Computed values

Calculations on In₄CuPd (I422, tetragonal) with r²SCAN yield an average volume per atom of 19.9 Å3/atom.

With EAM (force field), we obtain for Cu₅Pt₄ (I4/mmm, tetragonal) an average volume per atom of 12.6 Å3/atom.

With HSE06, we obtain for Co3IrSb4P4 (P1) an average volume per atom of 16.5 Å3/atom.

With r2SCAN+D3(BJ), we obtain for PtSn₂S₄Se₂ (Cm, monoclinic) an average volume per atom of 22.6 Å3/atom.

Calculations on Mo₂SSeTe₂ (Cm, monoclinic) with r2SCAN+D3(BJ) yield an average volume per atom of 22.3 Å3/atom.

Calculations on CrGe₂F₆ (P-1, triclinic) with BEEF-vdW yield an average volume per atom of 18.9 Å3/atom.

In experiments on MoMgO4 (C2/m), the volume is 13.23 Å³/atom (293 K, diffraction). With PBEsol, we obtain for wolframite-type MoMgO₄ an average volume per atom of 10.8 Å3/atom.

Calculations on Cs₂N₃Br (P4/mbm, tetragonal) with PBEsol yield an average volume per atom of 26.7 Å3/atom.

Calculations on Bi₃AgTe₄ (I4/mmm, tetragonal) with r2SCAN+D3(BJ)-ATM yield an average volume per atom of 31.4 Å3/atom.

Calculations on B₈C₄SeS₃ (C2, monoclinic) with HSE06 yield an average volume per atom of 9.0 Å3/atom.

Calculations on chalcopyrite SnCdP₂ (I-42d, tetragonal) with PET-MAD-S 1.6 (machine-learned potential) yield an average volume per atom of 25.5 Å3/atom.

Calculations on ZnCo₃ (R-3m, rhombohedral) with PBEsol yield an average volume per atom of 11.0 Å3/atom.